Calculated properties

1. Nb1 Ru1 Ta1 (Fmmm, orthorhombic): PBEsol V/N 16.9 Å^3/atom
2. H3SBr (R3m), +1.5% uniaxial strain along [1-100]: PET-OMat-S+D3(BJ) (machine-learned potential) V/N 15.0 Å^3/atom
3. boron phosphide (BP) (P-6m2, hexagonal): TM V/N 10.0 Å^3/atom [lab value: BP (F-43m): volume 11.77 Å³/atom (diffraction)]
4. Mg5SSe4 (I4/mmm): TM V/N 19.5 Å^3/atom
5. MoVS3Se (P3m1): SCAN+rVV10 V/N 18.4 Å^3/atom
6. Ag2 As1 O8 P1 Sr2 (Amm2, orthorhombic): WC V/N 14.4 Å^3/atom
7. Ca1 Cl1 O2 Sb1 (P2_1/m, monoclinic), +1% biaxial strain in the (001) plane: PBEsol V/N 18.9 Å^3/atom
8. Al3P2Sb (I-4m2): r²SCAN V/N 23.2 Å^3/atom
9. N1 Ti2 Zr1 (Cmmm, orthorhombic): LDA V/N 14.4 Å^3/atom
10. K2 La1 Te4 Y1 (P2/m, monoclinic): r²SCAN+D3(BJ)-ATM V/N 36.8 Å^3/atom
11. Nb6 Pt1 Sn1 (Pm-3, cubic): PBEsol V/N 17.5 Å^3/atom
12. La2 P2 Pd1 Pt1 (P-6m2, hexagonal), -2% biaxial strain in the (0001) plane: PET-OMat-S (machine-learned potential) V/N 20.8 Å^3/atom
13. YGaBAs3 (C2221): r²SCAN V/N 22.2 Å^3/atom
14. Lu2ZnIn (P4/mmm): HSE12s V/N 23.6 Å^3/atom
15. Bi1 Mg2 N1 (R-3m, rhombohedral): PET-OMat-S (machine-learned potential) V/N 18.0 Å^3/atom
16. Mo2 P1 Sb1 (Pmn2_1, orthorhombic): PBEsol V/N 16.6 Å^3/atom